Simulation summary

vdW-DF-cx gives VPt₂Se₄Te₂ in P-3m1, no. 164 (P = 6 GPa) a calculated energy gap of 0.00 eV.
HSE06@PBE predicts that BaFCl in F-43m, no. 216 (P = 4 GPa) has a calculated min. direct gap of 8.264 eV.
DFT (PBEsol) gives ZrSnGe₂O₈ in P2/m, no. 10 an average Zr-site bond length (6 nearest neighbors) of 2.076 Å.
Tersoff (force field) gives zincblende SiGe ((001)-plane biaxial strain: -2.25%) an E_strained − E_unstrained of 10.63 meV/atom and a ⟨σ∥⟩ (tension positive) of -3.621 GPa.
DFT (PBEsol) gives TaNbO5 in P21/m (-3.6% uniaxial strain along [010]) an a of 3.913 Å, a lattice constant b of 3.694 Å, a c lattice constant of 13.22 Å, a theoretical density of 6.151 g/cm³, an avg. NN distance rNN of 1.874 Å and a shortest bond length from Ta to its first coordination sphere of 1.865 Å.
DFT-LDA gives GaAs (gallium arsenide) ((001)-plane biaxial strain: +1%) a volume per atom of 22.4 Å^3/atom. In experiments on unstrained GaAs (F-43m), the volume is 22.59 Å³/atom (diffraction).
PET-OMat-S (machine-learned potential) predicts that CuPt-ordered GaAlAs2 in R3m has an elastic Debye temperature θD of 348.5 K.
DFT (PBE) gives MgCdS₂ in P3m1, no. 156 (+0.5% uniaxial deformation along [1-100]) a volume per atom of 24.6 Å^3/atom.